Computed values

compound	space group	system	theory	remark	result	experiment
trigonal SnTlKF6	No. 156	-	HSE06@PBE	-	theoretical smallest direct gap 6.155 eV	-
rhombohedral Sn2CdZnO6	No. 146	-	TASK	-	hole mass (harmonic mean over directions) 2.595 m_e	-
calcite-type AlBO3	R-3c	-	GW (G₀W₀@PBE)	-	theoretical smallest direct gap 8.706 eV	-
orthorhombic ZnMgO2	No. 31	-	GW (G₀W₀@PBE)	-	theoretical band gap 3.44 eV	ZnMgO2 (alloy, P63mc): band gap = 4.5 eV (film)
tetragonal Nb2PbSrO6	No. 123	-	SCAN	-	formation energy -2.59 eV/atom	-
tetragonal FeMnAs	No. 129	+1.5% biaxial (001) strain at constant perpendicular cell length	DFT-PBE	-	density of states within about 0.4 eV of the Fermi level 0.735 states/eV per atom; largest spin moment on one atom 3.197 μB	unstrained FeMnAs (P4/nmm): ordered moment = 3.6 μB (for Mn, neutron diffraction)
hexagonal InS	No. 187	-	r²SCAN+D3(BJ)	-	volume 26.4 Å³/atom	InS (Pnnm): volume = 23.29 Å³/atom (diffraction)
trigonal Ga3InSe4	No. 156	-	PBE+D3(BJ)	-	lattice constant a 3.837 Å; lattice constant c 16.06 Å; density 5.189 g/cm³; mean distance to the nearest neighbour 2.517 Å; shortest distance from Se to its first shell of neighbours 2.498 Å; longest distance from Se to its first shell of neighbours 2.616 Å	-
monoclinic GeSi2N4	No. 11	+1.6% biaxial (001) strain at constant perpendicular cell length	PBE+D3	-	hole mass (harmonic mean over directions) 1.110 m_e	-
trigonal TiSi3O8	No. 156	-	DFT (LDA)	-	theoretical smallest direct gap 4.234 eV	-
orthorhombic Ti2N2O	No. 36	-	HSE03	-	theoretical smallest direct gap 3.085 eV	-
trigonal PtSnS3Se	No. 156	+1.6% biaxial (0001) strain at constant perpendicular cell length	GW (G₀W₀@PBE)	-	theoretical smallest direct gap 1.746 eV	-
tetragonal Ga2Pt	No. 140	-	DFT-r2SCAN	-	density of states within about 0.2 eV of the Fermi level 0.372 states/eV per atom	-
trigonal Ni5Ru3Ge2Si2	No. 156	biaxially strained by +0.8% in the (0001) plane	DFT-r2SCAN	-	density of states within about 0.4 eV of the Fermi level 0.592 states/eV per atom	-
tetragonal PbSiS4	No. 82	P = 6 GPa	rev-vdW-DF2	doubtful: the gap is so narrow that the bands may be inverted	mean electron effective mass 0.31 m_e	-
ReMoSe4	-	free-standing 2D crystal	vdW-DF2	-	work function 4.66 eV	-
antifluorite Rb2O	Fm-3m	-	DFT-PBE	-	Poisson's ratio (Hill average) 0.348	-
α-SnCN2H5I3	No. 38	under uniaxial strain of -1.5% in the [010] direction	DFT-r2SCAN	-	hole mass (harmonic mean over directions) 0.119 m_e; energy relative to the unstrained cell 0.302 meV/atom; uniaxial stress, positive in tension -0.014 GPa	-
rhombohedral Al2In2NAs3	No. 160	-	PET-OMAD-S (machine-learned potential)	-	volume 21.9 Å³/atom	-
bixbyite Y2O3	-	biaxially strained by -1.2% in the (001) plane	DFT-PBEsol	-	energy relative to the unstrained cell 3.096 meV/atom; mean in-plane stress, positive in tension -2.703 GPa	-
orthorhombic BiNa3O4	No. 65	biaxially strained by -0.8% in the (001) plane	DFT-PBEsol	-	lattice constant a 6.659 Å; lattice constant b 9.331 Å; lattice constant c 3.321 Å; density 5.504 g/cm³; mean distance to the nearest neighbour 2.215 Å; shortest distance from Na to its first shell of neighbours 2.339 Å	-
rhombohedral PbMnCl6	No. 146	-	MACE-MPA-0 (machine-learned potential)	doubtful: it includes the strain energy of another functional's geometry	formation energy -1.09 eV/atom	-
MgHgZnTe3	C2221	-	SevenNet-l3i5+D3(BJ) (machine-learned potential)	-	bulk modulus 41 GPa	-
wurtzite ZnS	-	-	SevenNet-0 (machine-learned potential)	without LO-TO splitting	highest zone-center phonon frequency 297 cm-1	ZnS (F-43m): highest zone-centre phonon = 277.5 cm⁻¹ (16 K, Raman scattering)